{"formula": "cubic CdTe", "case": "+1.6% uniaxial strain along [110], other dimensions held", "xc": "MACE-MPA-0 (machine-learned potential)", "remark": "without LO-TO splitting", "highest zone-center phonon frequency [cm⁻¹]": 121, "lab value": "unstrained CdTe (F-43m): highest zone-centre phonon 141 cm⁻¹ (Raman scattering)"}
{"formula": "tetragonal Ca4SbTe2Cl", "sg": "I4/mmm", "xc": "r2SCAN meta-GGA", "remark": "without LO-TO splitting", "highest zone-center phonon frequency [cm⁻¹]": 189}
{"formula": "tetragonal AuCu6Zn", "sg": "P4/mmm", "xc": "MACE-MPA-0 (machine-learned potential)", "remark": "without LO-TO splitting", "highest zone-center phonon frequency [cm⁻¹]": 211}
{"formula": "tetragonal Ca2LaNbO6", "sg": "I4/m", "xc": "DFT (PBEsol)", "remark": "without LO-TO splitting", "highest zone-center phonon frequency [cm⁻¹]": 799}
{"formula": "B2 CoFe", "sg": "Pm-3m", "case": "-2% biaxial strain in the (111) plane", "xc": "EAM (force field)", "remark": "without LO-TO splitting", "highest zone-center phonon frequency [cm⁻¹]": 319}
{"formula": "trigonal W2TiSi2C5", "sg": "P3m1", "xc": "r2SCAN meta-GGA", "remark": "without LO-TO splitting", "highest zone-center phonon frequency [cm⁻¹]": 805}
{"formula": "orthorhombic Sr2HfS4", "sg": "Pbam", "case": "+0.5% uniaxial strain along [010]", "xc": "DFT (PBEsol)", "remark": "without LO-TO splitting", "highest zone-center phonon frequency [cm⁻¹]": 330}
{"formula": "tetragonal AgCuAsO4", "sg": "I-4", "case": "+1.5% shear strain between [100] and [001]", "xc": "HSE06 hybrid DFT", "remark": "doubtful: it relaxed to a cell whose proportions differ from the given one's by over 8%; without LO-TO splitting", "highest zone-center phonon frequency [cm⁻¹]": 835}
{"formula": "trigonal Mg3Cd3S4Te2", "sg": "P3m1", "case": "on the lattice of Mg3Zn3S4Te2", "xc": "r2SCAN meta-GGA", "remark": "without LO-TO splitting", "highest zone-center phonon frequency [cm⁻¹]": 452}
{"formula": "TiNbGe4", "sg": "F222", "xc": "HISS", "remark": "without LO-TO splitting", "highest zone-center phonon frequency [cm⁻¹]": 297}
{"formula": "tetragonal ReInAl2", "sg": "I4/mmm", "case": "on the lattice of MnInAl2", "xc": "HSE06 hybrid DFT", "remark": "without LO-TO splitting", "highest zone-center phonon frequency [cm⁻¹]": 266}
{"formula": "tetragonal BSi2As", "sg": "I-42d", "case": "at 1.5 GPa", "xc": "HSE06 hybrid DFT", "remark": "without LO-TO splitting", "highest zone-center phonon frequency [cm⁻¹]": 783}
{"formula": "monoclinic ordered BCl0.5Br2.5", "sg": "Pm", "case": "at 8 GPa", "xc": "r2SCAN+D3(BJ)", "remark": "without LO-TO splitting", "highest zone-center phonon frequency [cm⁻¹]": 913}
{"formula": "Si5CGe4", "sg": "I-4m2", "case": "at 6 GPa", "xc": "r2SCAN meta-GGA", "remark": "without LO-TO splitting", "highest zone-center phonon frequency [cm⁻¹]": 581}
{"formula": "orthorhombic Ni3PtAl4", "sg": "Pmmm", "xc": "HSE06 hybrid DFT", "remark": "without LO-TO splitting", "highest zone-center phonon frequency [cm⁻¹]": 353}
{"formula": "monoclinic ordered CuGaSe1.5S0.5", "sg": "C2", "case": "at 1 GPa", "xc": "PET-OMat-S+D3(BJ) (machine-learned potential)", "remark": "without LO-TO splitting", "highest zone-center phonon frequency [cm⁻¹]": 333}
{"formula": "In2GaAlAs3P", "sg": "Cm", "case": "+1% biaxial strain in the (001) plane", "xc": "r2SCAN meta-GGA", "remark": "without LO-TO splitting", "highest zone-center phonon frequency [cm⁻¹]": 346}
{"formula": "SrSnS3", "sg": "C2/m", "xc": "r2SCAN meta-GGA", "remark": "without LO-TO splitting", "highest zone-center phonon frequency [cm⁻¹]": 357}
{"formula": "monoclinic ordered MgSnP1.5As0.5", "sg": "C2", "xc": "DFT (PBEsol)", "remark": "without LO-TO splitting", "highest zone-center phonon frequency [cm⁻¹]": 353}
{"formula": "PbGe7", "sg": "I-42m", "xc": "GFN1-xTB (tight binding)", "remark": "without LO-TO splitting", "highest zone-center phonon frequency [cm⁻¹]": 218}
{"formula": "tetragonal Nb8Ag", "sg": "I4/mmm", "case": "+1% biaxial strain in the (001) plane", "xc": "DFT (PBEsol)", "remark": "without LO-TO splitting", "highest zone-center phonon frequency [cm⁻¹]": 222}
{"formula": "Mg2Hg2ZnS5", "sg": "R3m", "xc": "PET-MAD-S 1.6 (machine-learned potential)", "remark": "without LO-TO splitting", "highest zone-center phonon frequency [cm⁻¹]": 395}
{"formula": "tetragonal BaAg2Ga2", "sg": "I4/mmm", "xc": "DFT (PBEsol)", "remark": "without LO-TO splitting", "highest zone-center phonon frequency [cm⁻¹]": 183}
{"formula": "monoclinic Sn4AsSbBr2", "sg": "P2/m", "xc": "PET-OMat-S (machine-learned potential)", "remark": "without LO-TO splitting", "highest zone-center phonon frequency [cm⁻¹]": 137}
{"formula": "Mg2C3", "sg": "Pnnm", "case": "-3.6% biaxial strain in the (001) plane", "xc": "DFT-LDA", "remark": "without LO-TO splitting", "highest zone-center phonon frequency [cm⁻¹]": 1819}
{"formula": "monoclinic SnSi2Ge3", "sg": "Cm", "case": "+2% biaxial strain in the (001) plane, other dimensions held", "xc": "GFN1-xTB (tight binding)", "remark": "without LO-TO splitting", "highest zone-center phonon frequency [cm⁻¹]": 368}
{"formula": "trigonal MoAlGe", "sg": "P3212", "xc": "HSE06 hybrid DFT", "remark": "without LO-TO splitting", "highest zone-center phonon frequency [cm⁻¹]": 370}
{"formula": "monoclinic AgPbBr3", "sg": "Pm", "case": "-1.2% biaxial strain in the (001) plane", "xc": "r2SCAN meta-GGA", "remark": "without LO-TO splitting", "highest zone-center phonon frequency [cm⁻¹]": 152}
{"formula": "MgZn2Se3", "sg": "P31m", "xc": "PET-OMAD-S+D3(BJ) (machine-learned potential)", "remark": "without LO-TO splitting", "highest zone-center phonon frequency [cm⁻¹]": 311}
{"formula": "cubic Cu7Al", "sg": "Fm-3m", "case": "on the lattice of Rh7Al", "xc": "DFT (PBEsol)", "remark": "without LO-TO splitting", "highest zone-center phonon frequency [cm⁻¹]": 233}
{"formula": "HfZr2S6", "sg": "P-31m", "xc": "r2SCAN+D3(BJ)", "remark": "without LO-TO splitting", "highest zone-center phonon frequency [cm⁻¹]": 329}
{"formula": "LuAl", "sg": "Pm-3m", "xc": "optB86b-vdW", "remark": "without LO-TO splitting", "highest zone-center phonon frequency [cm⁻¹]": 234}